Calculated properties

At the r²SCAN level, orthorhombic NiPt₂Si₆ in Immm shows an average volume per atom of 15.0 Å3/atom.
At the band alignment (HSE06, as a correction to r2SCAN+rVV10) level, orthorhombic AlP (001) in Pbca (against: water) (remark: about 0.3 eV more on a face of like energy) shows a HER driving force of conduction-band electrons at pH 7 from HSE06 of 0.44 eV and a min(HER margin, OER margin) at pH = 7 (HSE06, most stable surface) of 0.44 eV.
At the a learned potential, on a structure that the potential relaxed and DFT didn't level, triclinic O₁₃Sr₄W₃ in P-1 shows a volume of the MLFF-optimized structure without DFT optimization of 15.24 Å3/atom, an E_f (MLIP energy and geometry, not DFT-relaxed) of -2.856 eV/atom and a machine-learned force field energy above the hull of competing phases (MLFF-optimised geometry, not optimised by DFT) of 55 meV atom⁻¹.
At the HSE06 level, NiAs-type MgSe in P63/mmc shows a magnetization M of 0.00 μ_B/atom.
According to HSE06, monoclinic BeCdSSe in Cc has a theoretical E_g of 3.05 eV.
According to PBEsol, the (111) surface of Zr4NiGe in I422 (no spin) has a surface energy per unit area of 1.99 J/m².
According to r²SCAN, the (211) surface of Y2RuRh in Fm-3m has an electron work function of 3.22 eV.
According to r²SCAN, triclinic Ge₃Lu₈O₂₀Ru (010) in P1 (remark: may be polar) has a surface energy per unit area of 1.11 J/m².
At the r²SCAN level, tetragonal Al₃F₁₁ in I4₁/amd shows a magnetization M of 0.00 μ_B/atom.
At the r²SCAN level, hexagonal AgPbSc₆ in P-6m2 (remark: the magnetic order is undecided) shows a largest atom-resolved magnetic moment of 0.37 μB, a saturation magnetisation μ_0M_s of 0.18 T, an abs(P(E_F)) of 78 % and an E(lowest non-FM order) − E(FM) of 1 meV per magnetic atom.
At the G0W0 from r2SCAN (with r2SCAN's spin-orbit coupling added) level, triclinic F₅H₂In in P-1 shows a theoretical G0W0+SOC direct band gap of 9.91 eV and a theoretical difference between the direct and fundamental band gaps (G0W0+SOC) of 0.07 eV.
In the lab, SiSr2 (Pnma) shows a formation enthalpy of -119.1 kJ/mol (powder, 298 K, Knudsen effusion mass spectrometry and weight loss). According to HSE06, cubic SiSr₂ in Fm-3m has a ΔE_f of -0.39 eV/atom.
According to the study of doping limits (r2SCAN, against HSE06's band edges), pyrochlore O₇Ti₂Y₂ has an n-type dopability limit below the conduction-band minimum (CBM) of 0.43 eV and a p-type doping limit relative to the valence band maximum of 1.56 eV.
At the PBEsol level, RbCuSe in Pnma shows an average volume per atom of 27.0 Å3/atom.
At the r²SCAN level, monoclinic Ag₂Hf₆Hg₄N₃ (13-2) in C2/m shows a surface energy per unit area of 1.32 J/m².
According to DD-RSH-CAM with spin-orbit coupling, CsAgHfSe2S in Pnma has a theoretical E_g of 1.77 eV.
According to r²SCAN, orthorhombic AgCa₃Pd₁₂ in Pmmm has a ρ of 9.38 g cm⁻³, a cohesion energy of 4.03 eV/atom and a Fermi-level density of states of 0.887 per eV per atom.
At the r²SCAN level, Hf5TiC6 in P4/mmm shows a shear modulus μ of 193 GPa and a Young's modulus E of 459 GPa.
At the r²SCAN level, monoclinic AlFe₅Zr₃ in C2/m shows a ρ of 7.04 g cm⁻³, an E_compound − E_competing phases of 21 meV atom⁻¹, a cohesion energy of 5.14 eV/atom and a Fermi-level density of states of 0.64 per eV per atom.
According to PBEsol, tetragonal Ba₄OZn₂ in P4/nmm has an average volume per atom of 30.9 Å3/atom.
According to r2SCAN+rVV10, hexagonal BiLa₃N in P6₃/mmc has a theoretical E_g of 0.00 eV.
According to r²SCAN, Ca6As2Se3 in C2/m has a ΔE_f of -1.81 eV/atom.
According to r²SCAN, rhombohedral C₈Sc₃Ti₁₃ in R-3m has a ρ of 4.20 g cm⁻³, an E_compound − E_competing phases of 72 meV atom⁻¹, a cohesion energy of 6.26 eV/atom and a Fermi-level density of states of 0.62 per eV per atom.
At the r2SCAN+rVV10 level, monoclinic V₂O₅·3H₂O (20-1) in C2 shows an ionization energy (IE) calculated with a semilocal XC functional of 7.46 eV and a depth of the conduction band minimum below the vacuum level in semilocal DFT of 7.21 eV.